First-principles data

DFT-LDA gives BCo3Hf [Pm-3m, cubic] (remark: without LO-TO splitting) a highest zone-center phonon of 733 cm-1.
MS2 predicts that AgLiIn2Se4 [I-4] has a calculated smallest direct gap of 1.165 eV.
B1WC predicts that CsF6Os [R-3m, rhombohedral] has a largest spin moment on one atom of 2.269 μB.
BLYP predicts that α-Ga2O3 [R-3c] (-2.4% biaxial strain in the (10-10) plane) has an energy relative to the unstrained cell of 11.54 meV/atom and a mean in-plane stress, positive in tension of -7.565 GPa.
HSE06 hybrid DFT predicts that Bi4Se7Sn [P-3m1, trigonal] (constrained to the SnBi4S7 lattice) has a calculated smallest direct gap of 0.360 eV.
HSE06 hybrid DFT gives AlZn7 [P-6m2, hexagonal] a density of states within about 0.2 eV of the Fermi level of 0.151 states/eV per atom.
HSE06+D3(BJ) predicts that S5TeV2W [Cm, monoclinic] has a formation energy of -0.9 eV/atom.
HSE06 hybrid DFT predicts that SrAlSn [P-6m2] has a density of states within about 0.2 eV of the Fermi level of 0.329 states/eV per atom, a mean Fermi velocity of 7.379 10⁵ m/s, a shear modulus (Hill average) of 29.63 GPa, a Young's modulus (Hill average) of 72.13 GPa, an elastic constant C11 of 104.6 GPa and an elastic constant C12 of 44.10 GPa.
HSE06 hybrid DFT predicts that Al2GaZr [I4/mmm, tetragonal] (at 5 GPa) has a calculated band gap of 0.0 eV.
r2SCAN meta-GGA predicts that AlCaNbO6Sr [F-43m, cubic] has an electron effective mass of 0.91 m_e.
HSE06 hybrid DFT gives SrNiZn2 [R3m] (remark: without LO-TO splitting) a highest zone-center phonon of 218 cm-1.
SCAN0 predicts that In2S2Se2Zn [P1, triclinic] (at 4 GPa) has a calculated band gap of 3.2 eV.
PBEsol+DMFT gives V5Cr [Cmmm] a largest lasting moment of a d shell in the paramagnet of 0.315 μB, a largest instantaneous moment of a d shell of 1.975 μB and a mass enhancement of the quasiparticles of 1.314.
GW (G0W0 from r2SCAN) predicts that BaLa2O4 [Cmcm, orthorhombic] has a calculated band gap of 4.0 eV.
HSE06 hybrid DFT gives Co3Cs2KSe6 [C2/m, monoclinic] a density of 5.765 g/cm³, a mean distance to the nearest neighbour of 2.678 Å, a lattice constant a of 6.424 Å, a lattice constant b of 11.13 Å, a lattice constant c of 7.993 Å and a β of the conventional cell of 105.6 °.
HSE06+D3 predicts that HgPtCl6 [C2/m] (+1.5% uniaxial strain along [001]) has a lattice constant a of 6.401 Å, a lattice constant b of 10.63 Å, a lattice constant c of 6.453 Å, a density of 4.901 g/cm³, a mean distance to the nearest neighbour of 2.349 Å and a shortest distance from Hg to its first shell of neighbours of 2.596 Å.
r2SCAN+D3(BJ)-ATM predicts that triclinic CaGe2O5 (-1% biaxial strain parallel to (100)) has a calculated smallest direct gap of 3.725 eV.
Experiment gives CaFeO2 (P4/mmm) a = 3.891, c = 3.354 Å (diffraction). r2SCAN meta-GGA gives CaFeO2 [P4/mmm, tetragonal] a density of 4.484 g/cm³, a mean distance to the nearest neighbour of 2.076 Å, a lattice constant a of 3.869 Å, a lattice constant c of 3.164 Å and a mean distance from the Fe site to its 4 nearest neighbours of 1.935 Å.
BEEF-vdW gives HfNScSn [P-6m2, hexagonal] a volume of 17 Å³/atom.
When Pt3V (Pm-3m) is measured, the volume is 14.59 Å³/atom (diffraction). vdW-DF-cx gives Pt3V [Pm-3m, cubic] a volume of 15 Å³/atom.
r2SCAN meta-GGA predicts that Mg2O4Pt [Cmmm, orthorhombic] has a formation energy of -2.0 eV/atom.
HISS predicts that Co2IrNiZr2 [C2/m, monoclinic] has a calculated band gap of 0.0 eV.
HSE06 hybrid DFT predicts that NaTe2Tl [R-3m, rhombohedral] has a calculated band gap of 0.0 eV.
HSE06 hybrid DFT predicts that NaSe [P-1, triclinic] (constrained to the NaS lattice) has a calculated band gap of 1.8 eV.